First-principles data

According to r2SCAN+U, Ti₃O₅ (P2₁/c) (remark: not an altermagnet) has a degree of spin polarisation of a current flowing in the best direction of 0.00 %, a max. AM spin splitting of 0.00 eV and an average altermagnetic (AM) splitting of opposite-spin bands of 0.000 eV.

According to PBEsol, NiCoSe₄ (P2₁/c) has a V/N of 16.1 Å^3/atom.

At the r2SCANh level, BaTiS₃ (P6₃cm) shows a V/N of 23.6 Å^3/atom. Experimentally, BaTiS3 (P63/mmc) has a volume of 22.92 Å³/atom (diffraction).

According to r2SCAN+rVV10, TcClF₃ (Imm2) has a magnetic moment per atom of 0.00 μ_B/atom.

According to r2SCAN+rVV10, NiAs-type FeS (P6₃/mmc) has a formation energy from the elements of -0.34 eV per atom. As measured, it has a formation enthalpy of -22.72 kcal/mol (NiAs type, 298 K).

According to r2SCAN, a (0 0 1) slab of CuAu-type CuGaSe₂ has a surface formation energy of 0.38 J m⁻².

According to r2SCAN+rVV10, a (01-11) slab of Co₂Rh (P-3m1) has a vacuum work function of 5.09 eV.

At the r2SCAN level, VCr₃Si₈ (P4/mmm) shows a formation energy from the elements of -0.29 eV per atom.

At the r2SCAN+rVV10 level, AgCu₂PO₄ (P-1) shows a maximum magnetic moment on an individual atom of 0.71 μ_B, a net magnetization of 0.00 T, an absolute DOS spin polarization at EF of 0.00 % and an energetic preference for ferromagnetism over the lowest-lying alternative ordering of -10 meV per magnetic atom.

At the r2SCAN level, Th3HfO8 (Pm-3m) shows a V/N of 13.7 Å^3/atom.

According to r2SCAN, a (1 1 1) slab of Mn₂NbAl (Fm-3m) has a surface formation energy of 2.17 J m⁻².

According to r2SCAN, Co₅Ni₆Al (Pmmm) has a magnetic moment per atom of 1.05 μ_B/atom.